compound; symmetry; case; experiment; method; volume [Å³ per atom]
CdTe (cadmium(II) telluride); P6₄22; -1% [0001] uniaxial strain; unstrained CdTe (F-43m): volume 34.01 Å³/atom (diffraction); PET-MAD-S 1.6 (machine-learned potential); 31
YAH (yttrium monoaluminate); -; -; volume 12.34 Å³/atom (diffraction); GGA-PBEsol; 12